Simulation summary

Task: estimate the rVV10 result for a 2D form of InCr₃O₄Cl₄ in Pmm2 (1-layer-thick film).
Answer: E_f -1.6 eV/atom

Task: estimate the GGA-PBEsol result for AlNbCSi in R3m.
Answer: N(E) within ~0.4 eV of EF 0.291 states/eV per atom

Q: What does GGA-PBEsol give for Co₃Pt₂Ni₃ in Pmmm?
A: The N(E) within ~0.4 eV of EF is 1.231 states/eV per atom, the spin polarisation of the electronic states near the Fermi level is -60.00 % and the largest atomic spin magnetic moment is 1.843 μ_B.

Task: estimate the PBEsol+D3(BJ) result for ordered AlTe₀.₅Se₀.₅ in R3m.
Answer: theoretical electronic band gap 0.9 eV

Task: estimate the PET-OMAD-S (machine-learned potential) result for alpha-Pt₂Si (100) (film thickness 9.9 Å) (remark: doubtful).
Answer: γ_surf 1.6 J m⁻²

Q: What does GGA-PBEsol give for ordered Rb₀.₇₅Na₀.₂₅F in Pm3̄m?
A: The effective mass of electrons is 0.52 mₑ.

Task: estimate the GGA-PBEsol result for Zn4Se3Te in P3m1.
Answer: arithmetic mean of the Voigt and Reuss shear moduli 26.43 GPa, E_VRH 69.15 GPa, elastic constant C11 97.83 GPa and elastic constant C12 45.10 GPa

Q: What does GGA-PBEsol give for the (0001) surface of Sr3CrN3 in P63/m (5.2 Å film)?
A: The VBM depth below vacuum is 2.3 eV.

Q: What does DFT-LDA give for a substitutional Sn impurity at the Sb site in a sheet of ordered BiSbSe₀.₅Te₂.₅ (1-in-4 replacement) (remark: doubtful: it includes the strain energy of another functional's geometry)?
A: The ΔE_sub is 0.1 eV.

Task: estimate the GGA-PBE result for InGaO3 in R3c.
Answer: volume per atom 12 Å³/atom
In experiments on InGaO3 (P63/mmc), the volume is 11.42 Å³/atom (diffraction).

Q: What does DFT-LDA give for a 2D form of NiIBr in R3m (2-layer stack)?
A: The magnetization M is 0.0 μB/atom.

Q: What does GGA-PBEsol give for the (100) surface of GaBi in P4/nmm (9.3 Å film)?
A: The electron work function is 3.9 eV.